Calculated properties

We ran GGA-PBE on K4ZnP2 [R-3m, #166] (remark: doubtful) and found that its static dielectric constant ε_0 is 8.8.

When Mn2SSe [P3m1, #156] is calculated with BLYP (remark: not the ground state), the formation enthalpy is -0.62 eV per atom.

When a nanosheet of SnCuO2 (-0.8% uniaxial strain along a shortest lattice vector) is calculated with GGA-PBEsol, the E(ε) − E(0) is 0.545 meV/atom and the σ_2D (uniaxial, tensile positive) is -0.503 N/m.

We ran PET-MAD-S 1.6+D3(BJ) (machine-learned potential) on InAl3O6 [R3] (+1.5% biaxial strain in the (10-10) plane, other dimensions held) and found that its E(ε) − E(0) is 6.478 meV/atom and its average in-plane stress (tensile positive) is 7.145 GPa.

When Heusler MnRu2Si (+3% biaxial strain in the (001) plane, other dimensions held) is calculated with RPBE, the total magnetic moment per atom is 0.76 μB/atom.

We ran DFT-LDA on L12 Pt3Ni [Pm-3m, #221] and found that its V/N is 13.8 Å³ per atom.

We ran SevenNet-l3i5 (machine-learned potential) on TlAsF6 [R-3, #148] and found that its V/N is 19.0 Å³ per atom.

When Si3GeO8 [R-3, #148] is calculated with GGA-PBEsol, the D_calc is 5.127 g cm⁻³, the average nearest-neighbour interatomic distance is 1.811 angstrom, the lattice parameter a is 6.467 angstrom, the unit cell dimension c is 7.642 angstrom and the average distance from the Si site to its 6 nearest neighbors is 1.818 angstrom.

When CoCu7In4 [P-3m1, #164] is calculated with GGA-PBEsol, the V/N is 14.2 Å³ per atom.

When MgZnCl4 [P2/m, #10] is calculated with DFT-LDA, the conduction-band effective mass is 0.40 m0.

When V4Mn3AgO12 [C2/m] is calculated with r²SCAN, the total magnetic moment per atom is 0.90 μB/atom.

When WNb2VO8 [Pm, #6] is calculated with GGA-PBEsol, the D_calc is 6.876 g cm⁻³, the average nearest-neighbour interatomic distance is 1.969 angstrom, the lattice parameter a is 4.817 angstrom, the length of lattice vector b is 2.854 angstrom, the unit cell dimension c is 9.637 angstrom and the angle β between the conventional lattice vectors a and c is 90.72 deg.

We ran r²SCAN on monoclinic K2TeCl6 and found that its calculated bandgap is 3.03 eV.

When Ba2FeNbO6 [P4/mmm, #123] (+3.6% uniaxial strain along [001], other dimensions held) is calculated with GGA-PBEsol (remark: not the ground state), the total magnetic moment per atom is 0.41 μB/atom.

We ran GGA-PBE on ScCuS2 [P3m1, #156] (at 1.5 GPa) and found that its calculated bandgap is 0.86 eV. When ScCuS2 (P3m1) at ambient pressure is measured, the band gap is 2.05 eV (powder, diffuse reflection spectroscopy).

When NiAs-type MnSb [P63/mmc] (-1% biaxial strain in the (0001) plane) is calculated with GGA-PBE, the DOS near E_F (about ±0.2 eV) is 0.620 states/eV per atom, the spin polarization around the Fermi energy is -11.01 %, the maximum atom-resolved spin moment is 3.184 μB, the E(ε) − E(0) is 1.575 meV/atom and the average in-plane stress (tensile positive) is -1.157 GPa. When unstrained MnSb (P63/mmc) is measured, the ordered moment is 3.3 μB (powder, for Mn, 293 K, form factor extrapolated to H = 0, neutron diffraction).

We ran MACE-MPA-0 (machine-learned potential) on InGa3Sb4 [P-43m, #215] (-2.25% biaxial strain in the (111) plane) and found that its V/N is 30.4 Å³ per atom.

When Sn6SiO8 [P63mc, #186] (-1% uniaxial strain along [0001]) is calculated with GGA-PBE, the V/N is 19.0 Å³ per atom. Experiment gives unstrained Sn6SiO8 (P63mc) a volume of 18.77 Å³/atom (diffraction).

When Mn2PtNi9 [P4/mmm, #123] is calculated with GGA-PBE, the total magnetic moment per atom is 1.04 μB/atom.

When BN [Fmm2] (-2.4% uniaxial strain along [100]) is calculated with rev-vdW-DF2 (remark: without LO-TO splitting), the highest Γ-point phonon frequency is 1409 cm^-1. In the lab, unstrained BN (hexagonal, AA' stacking, P63/mmc) shows a highest zone-centre phonon of 1366 cm⁻¹ (Raman spectroscopy).

We ran GGA-PBEsol on ZnCd2WN4 [Pc, #7] (-0.75% biaxial strain in the (001) plane) and found that its V/N is 14.0 Å³ per atom.

When α-HMnO2 (started as Pnma) is calculated with MACE-MPA-0 (machine-learned potential) (remark: not the ground state), the structural energy difference relative to the P21/c form is -1.54 meV/atom.

When Ge5SiN8 [I-4, #82] (-1.2% biaxial strain in the (001) plane) is calculated with PET-MAD-S 1.6 (machine-learned potential), the E(ε) − E(0) is 2.761 meV/atom and the average in-plane stress (tensile positive) is -3.390 GPa.

When HfSi3O8 [C2] is calculated with GGA-PBEsol (remark: doubtful), the hole effective mass (harmonic mean over directions) is 2.232 m0.